{"formula": "PbS2Se2Sn3", "sg": "P4/mmm", "xc": "PET-OMat-S (machine-learned potential)", "shear modulus (Hill average) [GPa]": 23.38, "Young's modulus (Hill average) [GPa]": 60.31, "Poisson's ratio (Hill average)": 0.290, "longitudinal speed of sound in a polycrystal [km/s]": 3.618, "transverse speed of sound in a polycrystal [km/s]": 1.969, "elastic Debye temperature [K]": 217.9}
{"formula": "ordered In0.25Ga0.75As", "sg": "Amm2", "measured": "In0.25Ga0.75As (alloy, F-43m): band gap = 1.18 eV (film, strained on GaAs, optical measurement)", "xc": "PBE0", "calculated widest gap near the Fermi level [eV]": 1.400, "calculated gap between filled and empty levels [eV]": 1.400}
{"formula": "NbPS", "sg": "Immm", "case": "(001) surface, 18.0 Å film", "xc": "LDA", "density of states within about 0.2 eV of the Fermi level [states/eV per atom]": 0.434}
{"formula": "Ge2N4Sn", "sg": "Pm", "xc": "r2SCAN", "mean electron mass [electron masses]": 0.20}
{"formula": "zinc-blende cadmium selenide", "sg": "F-43m", "measured": "CdSe (F-43m): electron mass = 0.119 m_e (film, doped, 10.5 nm, 4.2 K, cyclotron resonance)", "xc": "r2SCAN+D3(BJ)", "mean electron mass [electron masses]": 0.10}
{"formula": "BeCo", "sg": "Pm-3m", "case": "(110) surface, 5.5 Å film", "xc": "PBEsol", "work function [eV]": 4.98}
{"formula": "Mg3N8Si4Zn", "sg": "P1", "xc": "MACE-MPA-0 (machine-learned potential)", "transverse speed of sound in a polycrystal [km/s]": 5.467, "elastic Debye temperature [K]": 816.9}
{"formula": "BeLiP(1 0 0)", "sg": "P4/nmm", "case": "t_film = 7.2 Å", "xc": "HSE06@PBE", "ionization potential [eV]": 4.71}
{"formula": "BrPW", "sg": "R3m", "case": "two-dimensional (2D) nanosheet, 3L", "xc": "r2SCAN", "remark": "doubtful", "work function [eV]": 5.85}
{"formula": "NiSi2", "sg": "Fm-3m", "case": "neutral Si-on-Ni antisite, 24-atom cell, Ni-rich", "xc": "LAK", "remark": "doubtful: it includes the strain energy of another functional's geometry", "defect formation energy [eV]": 3.59}
{"formula": "Nb2CS2", "case": "P substituting for S in a sheet, 7.14% P", "xc": "r2SCAN", "density of states within about 0.4 eV of the Fermi level [states/eV per atom]": 0.279}
{"formula": "ordered Ge0.5Si0.5O2", "sg": "I-4", "case": "neutral missing germanium atom, calculated in a cell of 30 atoms", "xc": "PBEsol+D3(BJ)", "calculated widest gap near the Fermi level [eV]": 3.383, "calculated gap between filled and empty levels [eV]": 3.383}
{"formula": "niobium phosphide (NbP)", "sg": "I4_1md", "case": "niobium-site titanium, on 1 of 18 sublattice sites", "xc": "revTPSS", "remark": "doubtful: it includes the strain energy of another functional's geometry", "substitution energy [eV]": -0.12}
{"formula": "GaIn4P3Sb2", "sg": "R3m", "xc": "PET-MAD-S 1.6 (machine-learned potential)", "bulk modulus [GPa]": 54}
{"formula": "A15 SnZr3", "case": "tin-site antimony, on 1 of 8 sublattice sites", "xc": "MACE-MPA-0 (machine-learned potential)", "substitution energy [eV]": -0.30}
{"formula": "fluorite calcium fluoride(1 1 1)", "case": "t_film = 15.6 Å", "xc": "r2SCAN", "electron affinity [eV]": 0.85}